DFT results

With r2SCAN, we obtain for Li6Bi2O7 [P21/c] a plasma frequency of 0.81 eV, a rms Fermi velocity of 3.54 ×10⁵ m/s, a resistivity times mean free path of 285 ×10⁻¹⁶ Ω m², a lowest plasma frequency of 0.28 eV, a highest plasma frequency of 1.26 eV and a resistivity times mean free path along best axis of 125 ×10⁻¹⁶ Ω m². Calculations on C19H13N5O2 [#9] with r2SCAN+rVV10 yield a nearest neighbours (H–O) of 1.04 Å, a nearest neighbours (C–H) of 1.08 Å, a nearest neighbours (C–O) of 1.22 Å, a nearest neighbours (C–N) of 1.31 Å and a nearest neighbours (C–C) of 1.38 Å. With r2SCAN, we obtain for Th3Ga2 [#127] a nearest neighbours (Ga–Ga) of 2.62 Å and a nearest neighbours (Th–Ga) of 3.16 Å. Calculations on Sr2V3O9 [#9] with r2SCAN+U shifted to the HSE06 gap yield a refractive index at long wavelengths of 2.02, an electronic permittivity of 4.09, a refractive index at 589 nm of 2.08, a birefringence at long wavelengths of 0.036, a birefringence at 589 nm of 0.041 and a Abbe number of 26. Calculations on Ca8AsP3I4 [#166] with r2SCAN+rVV10 yield a mean Bader charge (Ca) of 1.45 e, a mean Bader charge (As) of -2.02 e, a mean Bader charge (P) of -2.06 e and a mean Bader charge (I) of -0.86 e. With r2SCAN, we obtain for V6Ge5 [#72] a volume of 14.3 Å³/atom. With r2SCAN, we obtain for LaYPd2 [P21/m] a states at the Fermi level of 0.69 per eV per atom. With r2SCAN+rVV10, we obtain for rocksalt PuSb a shear modulus of 31.0 GPa, a Young's modulus of 78.6 GPa, a Poisson ratio of 0.27, a density of 9.61 g/cm³, a hydrostatic bulk modulus of 56.0 GPa and a universal anisotropy index of 3.0. In experiments on it, the density is 9.86 g/cm³ (fcc) and the bulk modulus is 68 GPa. Calculations on Tl2PbSiTe4 [#121] with r2SCAN+rVV10 yield an energy above hull of 23 meV/atom, a cohesive energy of 3.13 eV/atom, a density of 7.24 g/cm³ and a formation energy with spin-orbit coupling of -0.244 eV/atom. Calculations on Tl3ThF7 [Cmcm] with r2SCAN yield an electrons per atom (filled shells, Tl 6s) of 1.8, a band centre from the valence band top (filled shells, Tl 6s) of -2.49 eV, an electrons per atom (filled shells, Tl 6p) of 0.5, a band centre from the valence band top (filled shells, Tl 6p) of -3.36 eV, an electrons per atom (filled shells, Th 6d) of 1.1 and a band centre from the valence band top (filled shells, Th 6d) of -4.44 eV. Calculations on AgCu3F9 [P21/m] with r2SCAN yield a formation energy of -1.66 eV/atom. Calculations on NiCoTe6 [#148] with r2SCAN yield a formation energy of -0.04 eV/atom. With r2SCAN, we obtain for Li4SiO4 [Cmcm] a nearest neighbours (Si–O) of 1.64 Å and a nearest neighbours (Li–O) of 1.89 Å. Calculations on RbCmSe2 [#166] with HSE06 yield a theoretical band gap of 2.71 eV. With r2SCAN, we obtain for Nb4CAs2 [#55] a nearest neighbours (Nb–C) of 2.15 Å and a nearest neighbours (Nb–As) of 2.62 Å. Calculations on YNiSn [P-62m] with r2SCAN yield a field gradient Vzz (Y) of -2.11 ×10²¹ V/m², a field gradient's asymmetry (Y) of 0.96, a field gradient Vzz (Sn) of 8.82 ×10²¹ V/m² and a field gradient's asymmetry (Sn) of 0.45.